Calculated properties

cubic perovskite NiAgF3; r2SCAN0; net moment 0.0 μB/atom
PdFeCaSi2 in I-4m2, no. 119; PET-OMat-S (machine-learned potential); energy of formation -0.6 eV/atom
ZnV8 in I4/mmm, no. 139, -0.5% [100] uniaxial strain; BEEF-vdW (remark: doubtful: the average over energy may be far from the value at the Fermi level itself, and can even change the other way); density of states within about 0.2 eV of the Fermi level 1.269 states/eV per atom
MoMn2Al5 in I4/mmm, -1.5% uniaxial strain along [100]; GGA-PBEsol; density of states within about 0.2 eV of the Fermi level 0.582 states/eV per atom; spin polarisation near the Fermi level -6.66 %; largest spin moment on one atom 2.076 μB; energy relative to the unstrained cell 1.054 meV/atom; uniaxial stress, positive in tension -1.675 GPa
Ni7Sb in Fm-3m, no. 225; LDA (VWN); density of states within about 0.2 eV of the Fermi level 1.445 states/eV per atom; spin polarisation near the Fermi level -48.55 %; largest spin moment on one atom 0.482 μB
AlTiO3 in R-3, no. 148, +1.5% biaxial strain in (0001), no Poisson relaxation; GGA-PBEsol; net moment 0.2 μB/atom
YFeB in P4/nmm, +1% biaxial strain in the (001) plane; GGA-PBEsol; energy relative to the unstrained cell 1.323 meV/atom; mean in-plane stress, positive in tension 1.325 GPa
Co7V3 in C2/m, no. 12, +0.5% (100) biaxial strain; MEAM (force field); volume 11 Å³/atom
InSb3S2Te4 in Pm, +1% biaxial strain in the (001) plane; TASK; calculated smallest direct gap 1.052 eV
Pt4Ag2Se3S3 in P3m1; HSE; calculated band gap 0.8 eV
FeVTa6 in Pmmm, no. 47; GGA-PBEsol; density of states within about 0.4 eV of the Fermi level 1.007 states/eV per atom; spin polarisation near the Fermi level 0.07 %; largest spin moment on one atom 0.333 μB; energy relative to the I4/mmm order -8.946 meV/atom
CuTlO2 in P6_3/mmc, no. 194; DFT-LDA; density of states within about 0.2 eV of the Fermi level 0.665 states/eV per atom
PrBr3 in Cmcm; r2SCAN+D3(BJ); net moment 0.5 μB/atom
SnLa2BaO6 in R-3, no. 148; WC; energy of formation -2.9 eV/atom
CaBa4O5 in I4/m, no. 87; r²SCAN; density 5.624 g/cm³; mean distance to the nearest neighbour 2.571 Å; lattice constant a 8.537 Å; lattice constant c 5.424 Å; mean distance from the Ba site to its 6 nearest neighbours 2.749 Å
Y2H2BrI3 in P-3m1, no. 164, 5% unlike-species pairs, P-3m1 ordering; HSE06+D3; density 5.128 g/cm³; mean distance to the nearest neighbour 2.664 Å; lattice constant a 3.937 Å; lattice constant c 30.89 Å
rocksalt InN in Fm-3m, no. 225, -2.4% (001) biaxial strain; WC (remark: without LO-TO splitting); top optical phonon 361 cm-1; vs experiment: InN (F-43m): highest zone-centre phonon 457 cm⁻¹ (film, Raman scattering)
Cu3Ni2Co2 in Imm2, no. 44, uniaxial [001] strain of -1.5%, laterally clamped; HSE (remark: doubtful: the run may have ended in a false, metastable or unconverged electronic or spin state); density of states within about 0.2 eV of the Fermi level 0.337 states/eV per atom; spin polarisation near the Fermi level -32.83 %; largest spin moment on one atom 2.240 μB
GaIn3Ag4Ba2 in P-4m2, no. 115, +1% [110] uniaxial strain; MN15-L; density of states within about 0.2 eV of the Fermi level 0.701 states/eV per atom
ZnCd2Mg3S6 in P-4m2, no. 115; PET-MAD-S 1.6 (machine-learned potential); lowest optical phonon at the zone centre (negative if imaginary) 43.88 cm⁻¹
SnLa3N2 in I4/mmm, no. 139; MS2; density of states within about 0.2 eV of the Fermi level 0.548 states/eV per atom
Sr10N4SeS3 in P1, no. 1, -2% (010) biaxial strain; MS0; mean electron mass 0.34 m_e
In6AsSb5 in Pmm2, no. 25; r²SCAN; elastic Debye temperature 206.5 K
Zr6Hf2ON in Fm-3m, no. 225, -1% [110] uniaxial strain; TM; density of states within about 0.2 eV of the Fermi level 0.796 states/eV per atom